Calculated properties

AlSr3 in P4/mmm | r2SCAN | mass density: 2.786 g cm⁻³ | average nearest-neighbor distance: 3.587 Å | lattice constant a: 4.043 Å | lattice constant c: 10.56 Å | ⟨d⟩ from the Al site to its 8 NNs: 3.435 Å
CuAu2Fe in P4/mmm | r2SCAN | average DOS within approximately ±0.2 eV of the Fermi level: 0.507 states/eV per atom | average Fermi velocity: 6.177 10⁵ m/s | spin polarisation near the Fermi level: -46.71 % | maximum local spin moment: 3.267 Bohr magnetons
PtS (platinum(II) sulfide) in P42/mmc | PBEsol | G_VRH: 33.82 GPa | VRH-averaged elastic modulus E: 94.33 GPa | elastic modulus C11: 211.2 GPa | elastic modulus C12: 66.19 GPa | elastic modulus C13: 139.7 GPa | elastic modulus C33: 326.8 GPa
Lu3FeSb in Pm-3m | HSEsol | bulk modulus B0: 67 GPa
IrMo in Cmmm | r2SCAN+SOC | computed bandgap: 0.00 eV [observed: IrMo (Pmma): band gap = 0 eV (a metal, no gap)]
Pt2ZrLaGe2 in P-3m1 | r2SCAN | formation energy: -1.11 eV/atom
Zn2LiNaRb2Se4 in C222 | PBEsol | effective mass of electrons: 0.18 m_e
Ru2VZr in P4/mmm | PBEsol+DMFT | computed bandgap: 0.00 eV
TiLaAs in P4/nmm | HSEsol | average DOS within approximately ±0.2 eV of the Fermi level: 0.584 states/eV per atom
BiSb3Se4Te2 in Cm | LDA | formation energy: -0.22 eV/atom
body-centered cubic tantalum, -1.5% biaxial strain parallel to (111) | LDA | cell volume per atom: 16.9 A^3/atom [observed: unstrained Ta (Im-3m): volume = 18.06 Å³/atom (diffraction)]
ScKRbF5 in Pmmm | PBEsol (remark: without LO-TO splitting) | highest-frequency Γ mode without LO–TO splitting: 523 cm-1
double perovskite strontium aluminum tantalate in Fm-3m, -1.2% [001] uniaxial strain | HSE06 | computed lowest direct band-gap energy E_dir: 5.222 eV | strain energy per atom: 1.406 meV/atom | uniaxial tensile stress (negative in compression): -3.254 GPa
TaCuAuAgTe4 in P222 | HSE06 | computed lowest direct band-gap energy E_dir: 2.138 eV | hole effective mass (harmonic mean over directions): 0.457 m_e
Zn5MgTeSSe4 in Cm | r2SCAN | hole effective mass (harmonic mean over directions): 0.480 m_e | maximum zone-centre vibrational frequency of the computational cell: 360.2 cm-1 | mixing energy relative to MgZn5S2Se4 and MgZn5Te2Se4 in the Cm structure: 20.17 meV/atom
Li3Na3TePo2 in Imm2, +2.25% strain along the [001] axis, no transverse cell relaxation | PBEsol+D3(BJ) | strain energy per atom: 1.701 meV/atom | uniaxial tensile stress (negative in compression): 0.832 GPa
Mg2Y3Al in P-3m1 | r2SCAN-L | cell volume per atom: 25.4 A^3/atom
GaIn2BAs4 in Pmm2 | PBEsol | bulk modulus B0: 70 GPa
ZnTiN2 in I-42d | PBEsol | effective mass of electrons: 0.70 m_e
GaAlBaSe4 in Ama2 | SOGGA11 | formation energy: -1.18 eV/atom
B2 iron monosilicide | PBEsol+DMFT | largest lasting magnetic moment of any d shell in the paramagnetic regime: 0.092 Bohr magnetons | largest instantaneous d-shell moment m_inst: 1.550 Bohr magnetons | quasiparticle mass renormalisation: 1.301
CdPdSr in P-6m2 | PBEsol | average DOS within approximately ±0.2 eV of the Fermi level: 0.444 states/eV per atom | G_VRH: 14.15 GPa | VRH-averaged elastic modulus E: 38.68 GPa | elastic modulus C11: 89.40 GPa | elastic modulus C12: 73.08 GPa | elastic modulus C13: 32.36 GPa
WMoHfC2 in R3m | r2SCAN | average DOS within approximately ±0.2 eV of the Fermi level: 0.639 states/eV per atom | Drude plasma energy ħω_p averaged over directions: 4.829 eV | unscreened plasma energy in the basal plane: 4.874 eV | Drude plasma frequency for light polarized along c: 4.737 eV | mean ρ0 × λ over crystal directions: 9.823 10⁻¹⁶ Ω m² | ρλ figure of merit for basal-plane transport: 9.450 10⁻¹⁶ Ω m²
ZnPt2Ru in I-4m2 | r2SCAN | formation energy: -0.13 eV/atom
Sc2GeSe in R-3m, in the unit cell of Sc2GeS | PBEsol | computed bandgap: 0.00 eV
Al2ScF9 in P-3m1 | PBEsol (remark: doubtful) | effective mass of electrons: 4.79 m_e
Mo2HfTaP4 in Amm2 | HSE06 | cell volume per atom: 15.4 A^3/atom
Ba3Pt2AuAs3 in R32 | r2SCAN | formation energy: -1.13 eV/atom
As4S5 in P21/m, at 2 GPa | HSE06+D3(BJ) | computed lowest direct band-gap energy E_dir: 2.540 eV
NbTiSi2As2 in P4mm | PBEsol | lowest zone-centre optic mode frequency (negative when imaginary): 123.4 cm-1 | phonon-limited in-plane resistivity ρab at 300 K: 17.75 uOhm cm | e-ph resistivity at 300 K (I ∥ c): 67.67 uOhm cm | electron-phonon coupling constant λ: 0.283 | electronic mean free path at T = 300 K: 9.285 nm
L10 PdCu in P4/mmm | HISS+SOC | average DOS within approximately ±0.2 eV of the Fermi level: 0.176 states/eV per atom | average Fermi velocity: 11.20 10⁵ m/s
Au2K2Se3S in Amm2 | PBEsol | formation energy: -0.58 eV/atom